Calculated properties

Formula  Symmetry  Case  Functional  Remark  Result  experiment
CuIrSe4Sn  Imma, no. 74  -  TPSSh  -  calculated minimum direct energy gap 0.864 eV  -
Au5Pd2Zn  I4/mmm  -  DFT-HSE06  -  calculated electronic band gap 0.00 eV  -
BaIrSnO6  P312  -  optB88-vdW  -  electronic density of states near the Fermi level (within about 0.2 eV) 0.578 states/eV per atom; spin polarisation near the Fermi level 32.53 %; highest spin magnetic moment among all atomic sites 1.014 μ_B  -
CoNb4Pt3Si4  Pm, no. 6  -  MACE-MPA-0 (machine-learned potential)  without LO-TO splitting  highest Γ-point phonon frequency 374 cm^-1  -
O8Pb6Si  F-43m, no. 216  -  WC  doubtful: it includes the strain energy of another functional's geometry  ΔEf -1.38 eV per atom  -
B2PAs  I-42d  +1.6% uniaxial strain along [001]  r2SCAN+rVV10  -  atomic volume 12.7 Å³/atom  -
As2BaZn2  P-3m1, no. 164  +2% biaxial strain in the (0001) plane  DFT (LDA)  -  atomic volume 23.5 Å³/atom  unstrained As2BaZn2 (Pnma): volume = 23.19 Å³/atom (diffraction)
Na2PbSiSe4  I-42m  -  LAK  doubtful  CBM effective mass 0.59 m0  -
CdO6Sn5  -  two-dimensional (2D) nanosheet, +1.6% biaxial strain in its plane  DFT-r2SCAN  doubtful  E_vac − E_VBM 5.02 eV  -
Fe2NiPb  P4/mmm  -  PET-OMat-S (machine-learned potential)  -  lowest zone-center optical phonon frequency (negative if imaginary) 78.11 cm^-1  -
AlPt2  Pmma, no. 51  -3% biaxial strain in the (100) plane, other dimensions held  DFT-PBEsol  -  calculated electronic band gap 0.00 eV  -
CuPt2AgAl4  Pmmm  -  DFT-PBEsol  -  electronic density of states near the Fermi level (within about 0.2 eV) 0.263 states/eV per atom  -
Sb  Pm-3m, no. 221  -  PBEsol+D3(BJ)  -  electronic density of states near the Fermi level (within about 0.2 eV) 0.472 states/eV per atom; mean Fermi velocity ⟨vF⟩ 16.05 10⁵ m/s  -
B2Ru3Y  P6/mmm, no. 191  -  DFT-PBEsol  -  electronic density of states near the Fermi level (within about 0.2 eV) 0.601 states/eV per atom  -
Cu2Lu2PbSe6Sr  Amm2, no. 38  -  DFT-HSE06  -  lattice parameter a 10.46 Å; lattice parameter b 4.046 Å; c 13.52 Å; mass density 7.231 g/cc; mean nearest-neighbor separation 2.630 Å  -
Y3Ru2Zn4  C2/m  -  DFT (LDA)  -  electronic density of states near the Fermi level (within about 0.2 eV) 0.599 states/eV per atom  -
Co3GaMn2S8  R-3m, no. 166  -  DFT-HSE06  not the ground state  atomic volume 17.0 Å³/atom  -
β-berlinite (AlO4P)  -  +2% biaxial strain in the (0001) plane  SevenNet-0 (machine-learned potential)  -  atomic volume 14.8 Å³/atom  unstrained AlO4P (P3121): volume = 12.89 Å³/atom (diffraction)
Ba3CaCo2O8  P-3m1, no. 164  -  DFT-PBEsol  not the ground state; doubtful: the gap is so narrow that the bands may be inverted  CBM effective mass 2.19 m0  -
AlO  Imm2  -2% biaxial strain in the (010) plane  PBE0  -  calculated electronic band gap 3.74 eV  -
CaO3Zr  I4/mcm, no. 140  -  BLYP  -  atomic volume 13.9 Å³/atom  CaO3Zr (Pm-3m): volume = 12.99 Å³/atom (diffraction)
Ga2In5Sb7  R3m, no. 160  -  DFT-PBEsol  -  atomic volume 32.9 Å³/atom  -
NS  P21/c, no. 14  -  GW (G0W0 from HSE06)  -  calculated electronic band gap 4.75 eV  -
Mn2CoN  P-6m2  -  SevenNet-0 (machine-learned potential)  -  C44 31.30 GPa; Voigt-Reuss-Hill Poisson ratio ν_VRH 0.389; speed of sound (longitudinal, polycrystalline) 5.341 km s⁻¹; polycrystalline transverse sound velocity 2.280 km s⁻¹; θD from the mean sound velocity 353.3 K  -
HgSeSnTe  P63mc, no. 186  at 1.5 GPa  r2SCAN+rVV10  -  lattice parameter a 4.188 Å; c 16.47 Å; mass density 6.981 g/cc; mean nearest-neighbor separation 2.729 Å; minimum first-shell distance around Hg 2.613 Å; longest Hg bond length in the first coordination shell 2.790 Å  -
Cd2MgO5Zn2  P1, no. 1  -  DFT-r2SCAN  -  longest Zn bond length in the first coordination shell 2.003 Å  -
TiTa2NiSi4  Pmm2  -  DFT-r2SCAN  doubtful: it relaxed to a cell whose proportions differ from the given one's by over 8%  electronic density of states near the Fermi level (within about 0.2 eV) 0.431 states/eV per atom  -
CoPt5Si3  I-4m2, no. 119  -  DFT-PBEsol  -  ΔEf -0.70 eV per atom  -
Ge3Se3SnTe  Pm, no. 6  -  DFT-r2SCAN  -  hole eff. mass (directional harmonic avg.) 0.391 m0  -
O6Pb2ScTa  P21/c, no. 14  at 6 GPa  BEEF-vdW  doubtful: it includes the strain energy of another functional's geometry  enthalpy difference with respect to the Fm-3m structure -17.38 meV/atom  -
C6H8N2  P21/c  -  r2SCAN+D3(BJ)  -  lowest zone-center optical phonon frequency (negative if imaginary) 63.07 cm^-1  -
Co5MgV4  P4/mmm, no. 123  -  DFT-r2SCAN  -  ΔEf -0.14 eV per atom  -